According to r2SCAN+D3(BJ), AlGa3O4F4 (space group P3m1) (remark: without LO-TO splitting) has an ω_max(Γ) of 726 cm⁻¹.

According to SevenNet-0 (machine-learned potential), Al3N2P (space group #156) (sheared by +4.5% between the [0001] and [11-20] axes) (remark: without LO-TO splitting) has an ω_max(Γ) of 718 cm⁻¹.

At the HSE06 hybrid DFT level, intermetallic LaNi2Sn (space group #166) (remark: without LO-TO splitting) shows an ω_max(Γ) of 219 cm⁻¹.

According to HISS, intermetallic BaPtAu4 (space group #65) (external pressure of 1 GPa) (remark: without LO-TO splitting) has an ω_max(Γ) of 174 cm⁻¹.

According to DFT (PBEsol), LaHS2 (space group #11) (remark: without LO-TO splitting) has an ω_max(Γ) of 2559 cm⁻¹.

According to MACE-MPA-0 (machine-learned potential), the niobium platinum silicide NbPtSi (space group #129) (remark: without LO-TO splitting) has an ω_max(Γ) of 373 cm⁻¹.

According to PET-OMAD-S+D3(BJ) (machine-learned potential), Mg3Hg3S4Se2 (space group #156) (remark: without LO-TO splitting) has an ω_max(Γ) of 374 cm⁻¹.

At the r2SCAN+rVV10 level, GeTe2 (space group #139) (remark: without LO-TO splitting) shows an ω_max(Γ) of 179 cm⁻¹.

At the DFT (PBEsol) level, Na2SnGeTe4 (space group #42) (remark: without LO-TO splitting) shows an ω_max(Γ) of 219 cm⁻¹.

According to DFT-LDA, the cesium potassium palladium germanide CsKPdGe2 (space group #187) (+2% (10-10) biaxial strain) (remark: without LO-TO splitting) has an ω_max(Γ) of 370 cm⁻¹.

According to r2SCAN meta-GGA, intermetallic WNi2 (space group #71) (-2% (001) biaxial strain) (remark: without LO-TO splitting) has an ω_max(Γ) of 287 cm⁻¹.

According to DFT (PBEsol), the beryllium carbide Be2C3 (space group #58) (+1.2% uniaxial strain parallel to [010]) (remark: without LO-TO splitting) has an ω_max(Γ) of 1855 cm⁻¹.

At the DFT (PBEsol) level, chalcopyrite CdGeP2 (space group I-42d) (-3% biaxial strain in the (110) plane, other dimensions held) (remark: without LO-TO splitting) shows an ω_max(Γ) of 412 cm⁻¹.

According to DFT (PBEsol), Li7O2I3 (space group #139) (remark: without LO-TO splitting) has an ω_max(Γ) of 580 cm⁻¹.

According to SevenNet-0 (machine-learned potential), the strontium tin chloride SrSnCl6 (space group #225) (remark: without LO-TO splitting) has an ω_max(Γ) of 290 cm⁻¹.

According to r2SCAN meta-GGA, the barium lanthanum oxide BaLa2O2 (space group #139) (at the lattice parameters of BaY2O2) (remark: without LO-TO splitting) has an ω_max(Γ) of 445 cm⁻¹.

At the DFT (PBEsol) level, the molybdenum nickel silicide MoNiSi2 (space group #129) (remark: without LO-TO splitting) shows an ω_max(Γ) of 457 cm⁻¹.

According to PET-OMAD-S (machine-learned potential), Ga3AlP2Sb2 (space group #160) (-2.4% uniaxial strain parallel to [11-20]) (remark: without LO-TO splitting) has an ω_max(Γ) of 417 cm⁻¹.

According to DFT (PBEsol), the vanadium lithium copper carbide V4LiCuC2 (space group #187) (remark: without LO-TO splitting) has an ω_max(Γ) of 737 cm⁻¹.

According to rVV10, GeBi2Te4 (space group #166) (-2.4% uniaxial strain parallel to [1-100]) (remark: without LO-TO splitting) has an ω_max(Γ) of 142 cm⁻¹. In experiments on unstrained GeBi2Te4 (R-3m), the highest zone-centre phonon is 152 cm⁻¹ (single crystal, 300 K, Raman scattering).

According to PET-OMat-S (machine-learned potential), MnPd2In (space group Fm-3m) (remark: without LO-TO splitting) has an ω_max(Γ) of 173 cm⁻¹.

According to r2SCAN meta-GGA, the lanthanum titanium niobium germanide La2TiNbGe2 (space group #115) (+2% (001) biaxial strain) (remark: without LO-TO splitting) has an ω_max(Γ) of 239 cm⁻¹.

According to PET-MAD-S 1.6+D3(BJ) (machine-learned potential), the silver copper scandium selenide AgCuSc2Se4 (space group #121) (remark: without LO-TO splitting) has an ω_max(Γ) of 273 cm⁻¹.

At the DFT (PBEsol) level, the cesium palladium fluoride Cs2PdF6 (space group #164) (remark: without LO-TO splitting) shows an ω_max(Γ) of 570 cm⁻¹.

At the vdW-DF2 level, ZnN2F2 (space group #12) (external pressure of 2 GPa) (remark: doubtful: the cell isn't fully relaxed; without LO-TO splitting) shows an ω_max(Γ) of 2418 cm⁻¹.

At the DFT (PBEsol) level, the barium bismuth niobium oxide Ba2BiNbO6 (space group #12) (uniaxially strained by +1.6% along [001], zero transverse strain) (remark: without LO-TO splitting) shows an ω_max(Γ) of 722 cm⁻¹.

According to r2SCAN meta-GGA, Heusler MnCo2Si (+0.5% (001) biaxial strain) (remark: without LO-TO splitting) has an ω_max(Γ) of 325 cm⁻¹.

At the PET-OMat-S (machine-learned potential) level, intermetallic Rh2CuAl3 (space group #164) (remark: without LO-TO splitting) shows an ω_max(Γ) of 308 cm⁻¹.

According to MACE-MPA-0+D3(BJ) (machine-learned potential), LaGeNO2 (space group #74) (remark: without LO-TO splitting) has an ω_max(Γ) of 737 cm⁻¹.

According to PET-OMAD-S (machine-learned potential), intermetallic Sc4PdNi2Cu (space group #166) (sheared by +1.5% between the [0001] and [1-100] axes) (remark: without LO-TO splitting) has an ω_max(Γ) of 262 cm⁻¹.

At the r2SCAN meta-GGA level, HgSn3Te3Se (space group #38) (at the lattice parameters of PbSn3Te3Se) (remark: without LO-TO splitting) shows an ω_max(Γ) of 141 cm⁻¹.

At the DFT (PBEsol) level, CsAgCdO2 (space group C2/m) (remark: without LO-TO splitting) shows an ω_max(Γ) of 514 cm⁻¹.